When HgHCO3 [P-1, triclinic] is calculated with HSE06+D3, the calculated band gap is 4.59 eV.

When LiBi(IO3)4 [Cc, monoclinic] is calculated with HSE06, the calculated band gap is 4.30 eV.

When NaSnP [R3m, rhombohedral] is calculated with r2SCAN+rVV10, the calculated band gap is 0.76 eV. Experiment gives NaSnP (P63mc) an optical gap of 0.95 eV (from a Tauc plot for an indirect gap, at an unstated temperature, by diffuse reflectance).

We ran r²SCAN on KNaTe [Pnma] and found that its calculated band gap is 2.65 eV.